Within LDA, the (010) face of ScIn3S6 (space group No. 11) (thickness t = 3.8 Å) is found to have a theoretical band gap E_g of 1.48 eV.

The (11-20) face of AlGeP (space group No. 156) (thickness t = 7.8 Å) was studied in r2SCAN, where its theoretical band gap E_g equals 0.72 eV.

An ultrathin sheet of TaMoS3Te (space group No. 10) (2L) was studied in HSE06, where its theoretical band gap E_g equals 0.00 eV.

Within HSE12, RhCu5 (space group R32) is found to have a theoretical band gap E_g of 0.00 eV.

Within HSE03, TiNb2Mo3 (space group Cmm2) is found to have a theoretical band gap E_g of 0.00 eV.

Within LDA, the (11-20) face of ZnCN2 (space group No. 166) (thickness t = 9.7 Å) is found to have a theoretical band gap E_g of 1.92 eV. Experiment gives bulk ZnCN2 (I-42d) a band gap of 4.32 eV (indirect gap).

The (100) face of CaAuZn3 (space group No. 107) (thickness t = 6.1 Å) was studied in PBEsol, where its theoretical band gap E_g equals 0.00 eV.

NaTmS2O8 (space group No. 11) was studied in r2SCAN, where its theoretical band gap E_g equals 1.42 eV.

Within r²SCAN+SOC, the (10-10) face of Mg3Y3CuZn2 (space group No. 189) (thickness t = 12.8 Å) is found to have a theoretical band gap E_g of 0.00 eV.

Within HSE06, Hf3Ir2RhAl3 (space group No. 189) is found to have a theoretical band gap E_g of 0.00 eV.

Within HSE06, the (10-10) face of ZrNi3Ge2 (space group No. 194) (thickness t = 6.8 Å) is found to have a theoretical band gap E_g of 0.00 eV.

Hg2Zn2STe3 (space group Cm) was studied in r2SCAN, where its theoretical band gap E_g equals 0.21 eV.

Within LDA, the (11-20) face of delta-Al3Ni2 (space group No. 164) (thickness t = 6.0 Å) is found to have a theoretical band gap E_g of 0.00 eV.

Within r²SCAN+rVV10, the (110) surface of Zr2VN2 (space group C2/m) (8.2 Å film) is found to have a theoretical band gap E_g of 0.00 eV.

Within HSE06, the (11-20) face of Ba6Sr8Ni (space group No. 148) (thickness t = 11.3 Å) is found to have a theoretical band gap E_g of 0.00 eV.

Within rSCAN, ordered ScFe2Si0.5Ge0.5C (space group No. 38) is found to have a theoretical band gap E_g of 0.00 eV.

A (110) slab of ZrNi2Ga (film thickness ~8 Å) was studied in HSE03, where its theoretical band gap E_g equals 0.00 eV.

Within LDA, NbVMo2Pt8 (space group Fmmm) is found to have a theoretical band gap E_g of 0.00 eV.

Within HSE06, ordered Ba0.5Sr0.5AgAuSnSe4 (space group No. 3) is found to have a theoretical band gap E_g of 1.23 eV.

BaYNO (space group Pca21) was studied in HSE06, where its theoretical band gap E_g equals 2.87 eV.

Within HISS, NbRhNi2 (space group No. 123) is found to have a theoretical band gap E_g of 0.00 eV.

A (10-10) slab of Sc3RhCu2 (parent-cubic {211} orientation, thickness of about 8 Å, with replacement of the outermost copper by silver) was studied in HISS+SOC, where its theoretical band gap E_g equals 0.00 eV.

The (10-10) surface of LaPd2Ga (space group P63/mmc) (3.8 Å film) was studied in HSE06, where its theoretical band gap E_g equals 0.00 eV.

The (100) surface of MnFe2Ni3 (space group P4/nmm) (7.0 Å film) was studied in LDA, where its theoretical band gap E_g equals 0.00 eV.

Within PBEsol+DMFT, the (001) face of ZrTiGe (space group No. 139) (thickness t = 7.4 Å) is found to have a theoretical band gap E_g of 0.00 eV.

Within HSE06, a (0001) slab of Pt3Zn2 (parent-cubic {111} orientation, thickness of about 11 Å, with replacement of the outermost platinum by rhodium) is found to have a theoretical band gap E_g of 0.00 eV.

The (101) face of Zr5Fe4Co (space group No. 123) (thickness t = 9.2 Å) was studied in PBEsol, where its theoretical band gap E_g equals 0.00 eV.

The (311) face of fluorite-type PtAl2 (thickness t = 14.2 Å) was studied in sX-LDA, where its theoretical band gap E_g equals 0.00 eV. Experimentally, bulk PtAl2 (Fm-3m) has a band gap of 0 eV (a metal, no gap).

Fe2ZnAl (space group I-4m2) was studied in r²SCAN+rVV10, where its theoretical band gap E_g equals 0.00 eV.

Within HSE06, the (010) face of Y2ScN3 (space group No. 71) (thickness t = 7.1 Å) is found to have a theoretical band gap E_g of 1.22 eV.

Within HSE06, Ce3YRh4P4 (space group No. 5) is found to have a theoretical band gap E_g of 0.00 eV.

Within HSE06, Ba5CaO6 (space group No. 12) is found to have a theoretical band gap E_g of 3.45 eV.